Calculated properties

Formula	Space group	Theory	Result	measured
Si	P63/mmc	PET-OMAD-S (machine-learned potential)	lowest optical phonon at the zone centre (negative if imaginary) -26.57 cm⁻¹	-
CrO2Pd	C2/m	PBEsol	density of states within about 0.4 eV of the Fermi level 0.323 states/eV per atom; largest spin moment on one atom 2.533 μB	CrO2Pd (R-3m): ordered moment 2.2 μB (for Cr, at 2 K, by neutron diffraction, on a single crystal)